Simulation summary

## NpCuPO [P4/nmm], neutral Cu-on-P antisite, 32-atom cell, from the pure elements
PBEsol results
formation energy E_f: 2.55 eV

## Ba2SnTe3 [P-1], I substituting for Te (5-fold site), 1 in 18
r2SCAN results
unit cell dimension a: 6.986 Å
lattice constant b: 8.419 Å
unit-cell edge length c: 9.716 Å
relative variation of the volume per atom: 0.042 %

## BaSrZrTiO6 [F-43m]
rigid-ion Morse (force field) results
remark: doubtful: the cell and its end members may not have kept one structure
formation energy referenced to the Fm-3m phases of Ba2ZrTiO6 and Sr2ZrTiO6: 3.162 meV per atom

## In2STe2 [Imm2], (100) surface, 6.5 Å film
r²SCAN+D4 results
CBM depth below vacuum: 4.10 eV

## Ti6NbBi [Amm2]
HSE06 results
volume per atom: 18.0 Å^3/atom

## Ti4MoBi [C2/m], (010) face, 5.1 Å thin film
r²SCAN+SOC results
N(E) within ~0.2 eV of EF: 1.076 states/eV per atom

## BaSr3Zr4O12 [Pm], neutral Sr vacancy (site 1 of 3), 40-atom cell
r2SCAN results
net magnetic moment of the simulation cell (spin only): 2 μB
maximum local spin moment: 0.201 μB

## PtS2 (platinum disulphide) [Fd-3m], (001) face, 7.5 Å thin film
TPSS results
electron work function: 5.44 eV

## LaTa2N4 [Cmcm], substitutional Hf impurity at the La site (HfLa), on 1 of 6 sublattice sites
r²SCAN+SOC results
remark: doubtful: it includes the strain energy of another functional's geometry
substitutional energy: 0.80 eV

## K2BaMo2O8 [R-3m], substitutional Nb impurity at the Mo site (NbMo), on 1 of 4 sublattice sites
DD-RSH-CAM results
calculated largest gap near EF: 3.468 eV
net magnetic moment of the simulation cell (spin only): 1 μB
maximum local spin moment: 0.399 μB

## MgAg2I4 [I-42m]
GFN1-xTB (tight binding) results
orientationally averaged effective hole mass (harmonic average): 0.881 mₑ
VRH shear modulus G: 6.01 GPa
VRH-averaged elastic modulus E: 15.47 GPa
C11: 16.03 GPa
C12: 9.37 GPa
C13: 9.83 GPa

## SrRh6Sn3As [P-6m2], neutral Sr interstitial, 33-atom cell
PBEsol results
N(E) within ~0.4 eV of EF: 0.394 states/eV per atom

## ZrTaCoSi2 [I-4m2], (100) face, 5.7 Å thin film
HSE12s results
calculated band gap: 0.00 eV

## SnS (stannous sulfide) [Cmc21], ultrathin sheet, number of layers: 5
HSE06 results
calculated minimum vertical band gap: 1.695 eV
experiment: bulk SnS (alpha-SnS, orthorhombic Pnma): smallest direct gap 1.39 eV (single crystal, 27 K, spectroscopic ellipsometry)

## AlTiTaO6 [P42nm]
SevenNet-0 (machine-learned potential) results
ΔEf: -2.98 eV/atom

## La2PdCu3Sn4 [C222], Al substituting for Sn (site 2 of 3), 1 in 12
PBEsol results
N(E) within ~0.4 eV of EF: 0.448 states/eV per atom

## orthorhombic antiperovskite Ba3GeO, (001) face, 7.4 Å thin film
HSE06 results
mean NN distance: 2.720 Å
film thickness t from the outermost nuclear positions: 6.434 Å
closest atom–atom distance: 2.453 Å

## GaS (gallium monosulfide) [R-3m]
HSE06 results
calculated largest gap near EF: 2.416 eV
calculated E_gap (HOMO-LUMO): 2.416 eV
experiment: GaS (3-layer polytype, R-3m): band gap 2.55 eV (film, room-temperature photoluminescence)

## BaNbP2O8 [C2/m], neutral O self-interstitial (O_{i}), supercell size: 36 atoms, reference: pure elements
MACE-MPA-0 (machine-learned potential) results
formation energy E_f: -2.48 eV

## Co3N (tricobalt nitride) [P6322]
r2SCAN results
N(E) within ~0.4 eV of EF: 0.998 states/eV per atom
spin polarisation near the Fermi level: -66.61 %
maximum local spin moment: 1.312 μB

## Nb4N5 [I4/m], (110) face, 14.5 Å thin film
PET-OMat-S (machine-learned potential) results
specific surface energy: 1.95 J m⁻²

## SrRhO6I [P312], (11-20) face, 10.4 Å thin film
BEEF-vdW results
ionization potential: 5.82 eV

## Ta2AuAl [I4/mmm]
r2SCAN results
N(E) within ~0.2 eV of EF: 0.500 states/eV per atom
⟨vF⟩: 5.172 10⁵ m/s

## BaScO3 [Pm-3m]
SG4 results
N(E) within ~0.4 eV of EF: 0.995 states/eV per atom